{"compound": "AlCo₂Ni intermetallic", "space_group": "P4/mmm", "method": "r2SCAN", "volume [A^3/atom]": 11.3}
{"compound": "cesium copper carbide (CsCuC₂)", "space_group": "P4/mmm", "method": "PBEsol", "C33 [GPa]": 288.0, "C44 [GPa]": 0.83, "ν (Hill average)": 0.308}
{"compound": "indium aluminum antimonide (InAl₄Sb₅)", "space_group": "Cm", "method": "MS-B86bl", "formation energy per atom [eV per atom]": -0.16}
{"compound": "RhPt₂Sn₂ intermetallic", "space_group": "P3̄m1", "method": "LDA", "remark": "without LO-TO splitting", "highest Γ-point phonon frequency [1/cm]": 199}
{"compound": "hexagonal MgB₂", "system": "-3% strain applied along the [112̄0] axis", "method": "HSE06", "volume [A^3/atom]": 9.3, "experiment": "unstrained MgB2 (P6/mmm): volume 9.68 Å³/atom (diffraction)"}
{"compound": "AuPd2Al4", "space_group": "Cmmm", "method": "r2SCAN", "intrinsic resistivity at 300 K [μΩ cm]": 12.8}
{"compound": "La₂ZnIn₃ intermetallic", "space_group": "Cm", "method": "HSE06", "electronic density of states near the Fermi level (within about 0.2 eV) [states/eV per atom]": 0.655}
{"compound": "Nb₂Pb intermetallic", "space_group": "I4/mmm", "method": "SevenNet-0 (machine-learned potential)", "polycrystalline shear modulus in the Voigt-Reuss-Hill approximation [GPa]": 36.11, "VRH Young's modulus [GPa]": 98.98, "C11 [GPa]": 164.8, "C12 [GPa]": 125.7, "C13 [GPa]": 106.3, "C33 [GPa]": 149.3}
{"compound": "rutile GeO₂", "method": "DSH", "calculated minimum direct band gap [eV]": 5.128, "experiment": "band gap 4.6 eV (rutile)"}
{"compound": "SnMg₃SeTe₃", "space_group": "Pmm2", "method": "PBEsol", "volume [A^3/atom]": 34.1}
{"compound": "CsIO₃", "space_group": "Pmn2₁", "method": "PBEsol", "real refractive index (589 nm)": 2.213, "optical constant k at λ = 589 nm": 0.000, "real refractive index (193 nm)": 1.927}
{"compound": "SrCaS₂O₈", "space_group": "P3̄m1", "method": "MACE-MPA-0 (machine-learned potential)", "bulk modulus K [GPa]": 49}
{"compound": "W2SO5", "space_group": "P4mm", "system": "+0.5% biaxial strain in the (110) plane", "method": "PBE0", "calculated minimum direct band gap [eV]": 2.578}
{"compound": "Ti₃Co intermetallic", "space_group": "P6₃/mmc", "system": "fixed Ti₃Ga cell", "method": "HSE12s", "calculated bandgap [eV]": 0.00, "experiment": "unstrained Ti3Co (phase not stated): band gap 0 eV (a metal, no gap)"}
{"compound": "wurtzite ZnS", "system": "+2% (101̄0) biaxial strain", "method": "r2SCAN", "energy difference ΔE with respect to the unstrained lattice [meV/atom]": 6.680, "mean in-plane stress σ∥ (positive = tensile) [GPa]": 2.817}
{"compound": "Hg3SSe2", "space_group": "P3m1", "method": "GAM", "minimum optical phonon frequency ω_min at the Γ point (imaginary modes negative) [1/cm]": 16.72}